Simulation summary

We ran HSE06 on Ti<sub>2</sub>V<sub>2</sub>O<sub>9</sub> (space group C2/m) and found that its calculated least direct gap is 3.52 eV.
When defect chalcopyrite ZnAl<sub>2</sub>Se<sub>4</sub> is calculated with HSE06, the calculated least direct gap is 3.36 eV and the calculated band gap with spin-orbit coupling is 3.22 eV. When it is measured, the band gap is 3.52 eV (13 K, optical energy gap) and the band gap is 3.52 eV (at 13 K, by optical spectroscopy, on a single crystal).